According to HSE06, tetragonal SrSnO3 (space group I4/mcm) (-1.2% uniaxial strain along [110]) has an onset of strong absorption (10 per μm) of 5.293 eV, a reflectance at 589 nm of 9.448 %, a refractive index at 589 nm of 1.888, an extinction coefficient at 589 nm of 0.000, a refractive index at 193 nm of 2.091 and an extinction coefficient at 193 nm of 0.236.

According to DSH, rhombohedral KBiSn<sub>2</sub>O<sub>6</sub> (space group R3) (with the lattice vectors of KBiTi<sub>2</sub>O<sub>6</sub>) has an onset of strong absorption (10 per μm) of 6.168 eV, a reflectance at 589 nm of 10.68 %, a refractive index at 589 nm of 1.971, an extinction coefficient at 589 nm of 0.000, a refractive index at 193 nm of 2.803 and an extinction coefficient at 193 nm of 0.267.

At the r²SCAN level, Hf4ZrTiN4O6 (space group Cm) shows an onset of strong absorption (10 per μm) of 2.944 eV, a reflectance at 589 nm of 18.79 %, a refractive index at 589 nm of 2.530, an extinction coefficient at 589 nm of 0.000, a refractive index at 193 nm of 2.479 and an extinction coefficient at 193 nm of 1.087.

According to LAK, orthorhombic SbGaO<sub>3</sub> (space group Pnma) has an onset of strong absorption (10 per μm) of 3.324 eV, a reflectance at 589 nm of 18.88 %, a refractive index at 589 nm of 2.537, an extinction coefficient at 589 nm of 0.000, a refractive index at 193 nm of 2.473 and an extinction coefficient at 193 nm of 1.523.

At the r²SCAN level, rhombohedral Ca<sub>3</sub>NiMnO<sub>6</sub> (space group R-3c) ((11-20)-plane biaxial strain: -1.2%) (remark: not the ground state) shows an onset of strong absorption (10 per μm) of 3.288 eV, a reflectance at 589 nm of 17.47 %, a refractive index at 589 nm of 2.436, an extinction coefficient at 589 nm of 0.004, a refractive index at 193 nm of 2.014 and an extinction coefficient at 193 nm of 0.842.

According to MS1, orthorhombic MgAg<sub>2</sub>GeSe<sub>4</sub> (space group Ama2) has an onset of strong absorption (10 per μm) of 1.622 eV, a reflectance at 589 nm of 23.68 %, a refractive index at 589 nm of 2.748, an extinction coefficient at 589 nm of 0.597, a refractive index at 193 nm of 2.395 and an extinction coefficient at 193 nm of 1.804.

At the r²SCAN level, tetragonal ordered AlAs<sub>0.75</sub>Sb<sub>0.25</sub> (space group I-42m) shows an onset of strong absorption (10 per μm) of 2.860 eV, a reflectance at 589 nm of 29.69 %, a refractive index at 589 nm of 3.394, an extinction coefficient at 589 nm of 0.033, a refractive index at 193 nm of 1.241 and an extinction coefficient at 193 nm of 2.649.

At the MS2 level, tetragonal PbBiSe<sub>2</sub>F (space group P4/nmm) (with the lattice vectors of BaBiSe<sub>2</sub>F) shows an onset of strong absorption (10 per μm) of 1.127 eV, a reflectance at 589 nm of 50.04 %, a refractive index at 589 nm of 2.969, an extinction coefficient at 589 nm of 2.832, a refractive index at 193 nm of 0.943 and an extinction coefficient at 193 nm of 1.682.

At the GGA-PBEsol level, hexagonal CsRbLa<sub>2</sub>O<sub>4</sub> (space group P-6m2) (uniaxially strained by -3% along [1-100]) shows an onset of strong absorption (10 per μm) of 4.176 eV, a reflectance at 589 nm of 13.31 %, a refractive index at 589 nm of 2.149, an extinction coefficient at 589 nm of 0.000, a refractive index at 193 nm of 2.181 and an extinction coefficient at 193 nm of 1.048.

At the PBE0 level, orthorhombic K<sub>2</sub>SI<sub>3</sub>Br<sub>3</sub> (space group Fmm2) shows an onset of strong absorption (10 per μm) of 2.512 eV, a reflectance at 589 nm of 24.27 %, a refractive index at 589 nm of 2.942, an extinction coefficient at 589 nm of 0.007, a refractive index at 193 nm of 1.438 and an extinction coefficient at 193 nm of 0.030.

According to r2SCAN-L, Ga7P2As3Sb2 (space group Cm) (at 2 GPa) has an onset of strong absorption (10 per μm) of 2.023 eV, a reflectance at 589 nm of 40.64 %, a refractive index at 589 nm of 4.427, an extinction coefficient at 589 nm of 0.616, a refractive index at 193 nm of 1.089 and an extinction coefficient at 193 nm of 2.604.

At the GGA-PBEsol level, triclinic NaSeO<sub>4</sub> (space group P-1) shows an onset of strong absorption (10 per μm) of 4.295 eV, a reflectance at 589 nm of 8.895 %, a refractive index at 589 nm of 1.850, an extinction coefficient at 589 nm of 0.000, a refractive index at 193 nm of 1.869 and an extinction coefficient at 193 nm of 0.397.

According to GGA-PBEsol, PbZrF6 (space group Cmme) has an onset of strong absorption (10 per μm) of 5.537 eV, a reflectance at 589 nm of 8.482 %, a refractive index at 589 nm of 1.822, an extinction coefficient at 589 nm of 0.000 and a refractive index at 193 nm of 2.783.

According to LDA, tetragonal Na<sub>2</sub>HF (space group P4/mmm) has an onset of strong absorption (10 per μm) of 4.731 eV, a reflectance at 589 nm of 5.681 %, a refractive index at 589 nm of 1.626, an extinction coefficient at 589 nm of 0.000, a refractive index at 193 nm of 1.343 and an extinction coefficient at 193 nm of 1.283.

At the mTASK level, CsAgCdSe2 (space group I-4m2) (on the lattice of CsAgCdTe2) shows an onset of strong absorption (10 per μm) of 3.893 eV, a reflectance at 589 nm of 13.89 %, a refractive index at 589 nm of 2.188, an extinction coefficient at 589 nm of 0.008, a refractive index at 193 nm of 2.374 and an extinction coefficient at 193 nm of 0.929.

At the GGA-PBEsol level, monoclinic YBiO<sub>2</sub>Te (space group P2<sub>1</sub>/m) (with the lattice vectors of LaBiO<sub>2</sub>Te) shows an onset of strong absorption (10 per μm) of 2.240 eV, a reflectance at 589 nm of 35.98 %, a refractive index at 589 nm of 3.970, an extinction coefficient at 589 nm of 0.320, a refractive index at 193 nm of 1.198 and an extinction coefficient at 193 nm of 1.670.

At the HSE06 level, CuPN2 (space group I-42d) shows an onset of strong absorption (10 per μm) of 4.825 eV, a reflectance at 589 nm of 14.71 %, a refractive index at 589 nm of 2.245, an extinction coefficient at 589 nm of 0.000, a refractive index at 193 nm of 2.575 and an extinction coefficient at 193 nm of 0.762.

According to MS2, tetragonal AgNbWO<sub>6</sub> (space group P-42<sub>1</sub>m) (remark: doubtful: the result may owe much to the strain of another method's geometry) has an onset of strong absorption (10 per μm) of 2.999 eV.

At the HSE06 level, rhombohedral In<sub>2</sub>PbZrO<sub>6</sub> (space group R3) (with the lattice vectors of Sc<sub>2</sub>PbZrO<sub>6</sub>) shows an onset of strong absorption (10 per μm) of 4.239 eV, a reflectance at 589 nm of 14.07 %, a refractive index at 589 nm of 2.201, an extinction coefficient at 589 nm of 0.000, a refractive index at 193 nm of 2.703 and an extinction coefficient at 193 nm of 1.115.

At the r²SCAN level, Mg3HgSSe3 (space group Pm) shows an onset of strong absorption (10 per μm) of 2.738 eV, a reflectance at 589 nm of 20.10 %, a refractive index at 589 nm of 2.606, an extinction coefficient at 589 nm of 0.206, a refractive index at 193 nm of 2.402 and an extinction coefficient at 193 nm of 1.670.

According to LC-ωPBE, hexagonal diamond Si (space group P6<sub>3</sub>/mmc) has an onset of strong absorption (10 per μm) of 7.327 eV, a reflectance at 589 nm of 18.90 %, a refractive index at 589 nm of 2.538, an extinction coefficient at 589 nm of 0.000, a refractive index at 193 nm of 3.341 and an extinction coefficient at 193 nm of 0.000. Experimentally, Si (amorphous) has a refractive index of 3.6 (at 1060 nm, 298 K).

At the M06 level, orthorhombic CdPb<sub>3</sub>SSe<sub>3</sub> (space group Immm) (Imm2 ordering, 42% unlike pairs) shows an onset of strong absorption (10 per μm) of 2.411 eV, a reflectance at 589 nm of 38.08 %, a refractive index at 589 nm of 4.217, an extinction coefficient at 589 nm of 0.165, a refractive index at 193 nm of 0.817 and an extinction coefficient at 193 nm of 2.036.

At the r²SCAN level, tetragonal CaTiNb<sub>2</sub>O<sub>8</sub> (space group I-4m2) shows an onset of strong absorption (10 per μm) of 3.182 eV, a reflectance at 589 nm of 17.66 %, a refractive index at 589 nm of 2.450, an extinction coefficient at 589 nm of 0.000, a refractive index at 193 nm of 2.275 and an extinction coefficient at 193 nm of 1.301.

According to GGA-PBEsol, Sr2ScRuO6 (space group P-1) (on the lattice of Sr2LaRuO6) has an onset of strong absorption (10 per μm) of 1.490 eV, a reflectance at 589 nm of 32.27 %, a refractive index at 589 nm of 2.718, an extinction coefficient at 589 nm of 1.493, a refractive index at 193 nm of 1.711 and an extinction coefficient at 193 nm of 1.425.

At the rSCAN level, tetragonal Ba<sub>2</sub>OTe (space group P4/nmm) ((001)-plane biaxial strain: -1%) shows an onset of strong absorption (10 per μm) of 3.216 eV, a reflectance at 589 nm of 18.07 %, a refractive index at 589 nm of 2.479, an extinction coefficient at 589 nm of 0.002, a refractive index at 193 nm of 1.957 and an extinction coefficient at 193 nm of 1.613.

At the HSEsol level, SrCa3Po4 (space group Pm-3m) (+1.5% biaxial strain in the (110) plane, other dimensions held) shows an onset of strong absorption (10 per μm) of 3.009 eV, a reflectance at 589 nm of 23.00 %, a refractive index at 589 nm of 2.843, an extinction coefficient at 589 nm of 0.001, a refractive index at 193 nm of 1.519 and an extinction coefficient at 193 nm of 2.452.

At the MGGAC level, monoclinic ordered Sn<sub>0.5</sub>Ge<sub>0.5</sub>O (space group Pc) shows an onset of strong absorption (10 per μm) of 3.371 eV, a reflectance at 589 nm of 19.25 %, a refractive index at 589 nm of 2.564, an extinction coefficient at 589 nm of 0.000, a refractive index at 193 nm of 1.704 and an extinction coefficient at 193 nm of 1.206.

According to HSE06, calcite-type YbBO<sub>3</sub> has an onset of strong absorption (10 per μm) of 8.326 eV, a reflectance at 589 nm of 7.194 %, a refractive index at 589 nm of 1.733, an extinction coefficient at 589 nm of 0.000, a refractive index at 193 nm of 1.931 and an extinction coefficient at 193 nm of 0.000. Experimentally, YbBO3 (phase not stated) has a refractive index of 1.822 (at 589 nm, greatest principal value).

At the r²SCAN level, AlIn2GaN4 (space group I-4) shows an onset of strong absorption (10 per μm) of 2.839 eV, a reflectance at 589 nm of 19.71 %, a refractive index at 589 nm of 2.564, an extinction coefficient at 589 nm of 0.269, a refractive index at 193 nm of 2.401 and an extinction coefficient at 193 nm of 1.175.

According to LAK, β-PbO has an onset of strong absorption (10 per μm) of 3.080 eV, a reflectance at 589 nm of 20.81 %, a refractive index at 589 nm of 2.678, an extinction coefficient at 589 nm of 0.000, a refractive index at 193 nm of 1.935 and an extinction coefficient at 193 nm of 1.494. Experimentally, it has a refractive index of 2.61 (mineral optics).

At the SOGGA11-X level, KNaLiAg3P2 (space group R3m, #160) (keeping the KNaLiAu3P2 lattice) shows an onset of strong absorption (10 per μm) of 3.062 eV, a refractive index at 589 nm of 2.860, a refractive index at 193 nm of 1.520 and an extinction coefficient at 193 nm of 2.083.

According to SCAN+rVV10, tetragonal SiS<sub>2</sub> (space group I4/mcm) has an onset of strong absorption (10 per μm) of 4.567 eV, a reflectance at 589 nm of 13.80 %, a refractive index at 589 nm of 2.182, an extinction coefficient at 589 nm of 0.000, a refractive index at 193 nm of 2.244 and an extinction coefficient at 193 nm of 1.347.